According to DFT (PBEsol), Ta4Co7RuAl4 (P-43m) has a cell volume per atom of 13.0 Å^3/atom.

According to SevenNet-l3i5 (machine-learned potential), Fe2Co (I4/mmm) has a cell volume per atom of 11.7 Å^3/atom.

According to DFT (PBEsol), rhodium metal has a cell volume per atom of 13.6 Å^3/atom. As measured, it has a volume of 13.75 Å³/atom (diffraction).

According to DFT (PBEsol), BeGaSiN3 (Cc) has a cell volume per atom of 9.3 Å^3/atom.

At the DFT (PBEsol) level, TaPd5Al4 (P4/mmm) shows a cell volume per atom of 14.4 Å^3/atom.

According to HSE06+D3, TiS3 (Cmcm) has a cell volume per atom of 18.7 Å^3/atom. Measurements on TiS3 (P21/m) find a volume of 18.12 Å³/atom (293 K, diffraction).

According to PET-MAD-S 1.6 (machine-learned potential), ScAuSi (P-6m2) has a cell volume per atom of 17.7 Å^3/atom. Experimentally, it has a volume of 17.42 Å³/atom (diffraction).

According to r2SCAN meta-GGA, LiY3 (P6_3/mmc) has a cell volume per atom of 30.3 Å^3/atom.

According to HSE06 hybrid DFT, Cs2N3Cl (P4/mbm) has a cell volume per atom of 27.1 Å^3/atom.

At the HSE06 hybrid DFT level, BaCa2MgSi2O8 (P-3) shows a cell volume per atom of 12.5 Å^3/atom. In experiments on it, the volume is 12.38 Å³/atom (diffraction).

According to r2SCAN meta-GGA, BaPd2AsSb (Fmmm) has a cell volume per atom of 23.0 Å^3/atom.

At the r2SCAN meta-GGA level, Au2Zn3 (P-3m1) shows a cell volume per atom of 17.2 Å^3/atom.

At the r2SCAN meta-GGA level, Ag2RhAu (Cmmm) shows a cell volume per atom of 16.5 Å^3/atom.

According to DFT (PBEsol), Ta2TeSe2 (Pm) has a cell volume per atom of 20.9 Å^3/atom.

At the r2SCAN-L level, Cs2KInBr4 (I4/mmm) shows a cell volume per atom of 42.4 Å^3/atom.

According to DFT-LDA, lead(II) sulfide (P6_3/mmc) has a cell volume per atom of 25.4 Å^3/atom. As measured, PbS (Fm-3m) has a volume of 25.91 Å³/atom (150 K, diffraction).

At the EAM (force field) level, Ag4CuAl3 (P2/m) shows a cell volume per atom of 16.3 Å^3/atom.

According to PET-OMat-S (machine-learned potential), Sr3CaAu6Ag2 (F222) has a cell volume per atom of 25.5 Å^3/atom.

According to rVV10, Nb2CSe2 (P-3m1) has a cell volume per atom of 17.9 Å^3/atom.

According to DFT (PBEsol), Au2MgGeS3Se (Cm) has a cell volume per atom of 22.0 Å^3/atom.

At the r2SCAN meta-GGA level, ZrMoSi (Pnma) shows a cell volume per atom of 16.9 Å^3/atom.

According to PET-MAD-S 1.6 (machine-learned potential), Ba4SbAsH2 (Imma) has a cell volume per atom of 30.5 Å^3/atom.

At the MACE-MPA-0+D3(BJ) (machine-learned potential) level, Sr8S2Te5Se (Immm) shows a cell volume per atom of 33.2 Å^3/atom.

At the r2SCAN meta-GGA level, WNi8 (I4/mmm) shows a cell volume per atom of 11.0 Å^3/atom.

At the r2SCAN+rVV10 level, L12 Fe3Ga shows a cell volume per atom of 12.0 Å^3/atom. Measurements on it find a volume of 12.45 Å³/atom (diffraction).

At the r2SCAN+D3(BJ)-ATM level, HfZr4Se10 (C2/m) shows a cell volume per atom of 25.7 Å^3/atom.

At the r2SCAN meta-GGA level, Ag6Au (Fmmm) shows a cell volume per atom of 17.3 Å^3/atom.

According to PET-MAD-S 1.6 (machine-learned potential), ZrMoN2 (Pnma) has a cell volume per atom of 11.0 Å^3/atom.

At the SevenNet-l3i5 (machine-learned potential) level, HfZrCoSi2 (I-4m2) shows a cell volume per atom of 16.6 Å^3/atom.

At the PET-OMat-S (machine-learned potential) level, TaWMo2C4 (P3m1) shows a cell volume per atom of 10.7 Å^3/atom.

At the r2SCAN+rVV10 level, Ti5Si (Cmmm) shows a cell volume per atom of 16.0 Å^3/atom.

According to DFT (PBEsol), Hf5Zr7Fe2Ni2 (C2) has a cell volume per atom of 18.5 Å^3/atom.